Computed values

cubic Cs3OI [Pm-3m, no. 221] by HSE06 => calculated band gap 1.47 eV
orthorhombic magnesium sulphate (MgSO4) [Pmn21, no. 31] by GGA-PBEsol => volume 10.7 Å³/atom; vs measured: MgSO4 (Pnma): volume 11.30 Å³/atom (4 K, diffraction)
L12 Co3Ti, -0.75% equibiaxial strain in (001) by MEAM (force field) => volume 11.6 Å³/atom; vs measured: unstrained Co3Ti (Pm-3m): volume 11.80 Å³/atom (diffraction)
monoclinic AlIn2ScN4 [P2/m, no. 10] by RPA@r2SCAN (remark: doubtful: it includes the strain energy of another functional's geometry) => formation energy -0.71 eV/atom
orthorhombic K5H4Br [Immm, no. 71], keeping the K5H4Cl lattice by GGA-PBEsol => calculated band gap 3.46 eV
trigonal Zn2InNi2Ca [P-3m1, no. 164], keeping the CaNi2AgZn2 lattice by LDA => calculated band gap 0.00 eV
orthorhombic TaLu2ScO7 [Cmcm, no. 63] by SevenNet-l3i5 (machine-learned potential) => formation energy -3.35 eV/atom
tetragonal lead scandium tantalum oxide (Pb2ScTaO6) [P4/mmm, no. 123] by MACE-MPA-0 (machine-learned potential) => formation energy -2.48 eV/atom
trigonal GeSi10C [P3m1, no. 156], -0.75% equibiaxial strain in (11-20) by GFN1-xTB (tight binding) (remark: without LO-TO splitting) => highest zone-center phonon frequency 649 cm-1
monoclinic YHOSe [P21/m, no. 11], -1.5% equibiaxial strain in (001) by GGA-PBEsol => volume 16.0 Å³/atom
HfZrSe2Te2 [C2/m], -2.4% biaxial strain in the (100) plane by r2SCAN+D3(BJ) => volume 27.5 Å³/atom
CuAlSnSe4 [I-4], +2% biaxial strain in the (001) plane by HLE17 => calculated band gap 1.27 eV; vs measured: unstrained CuAlSnSe4 (tetragonal): band gap 1.9 eV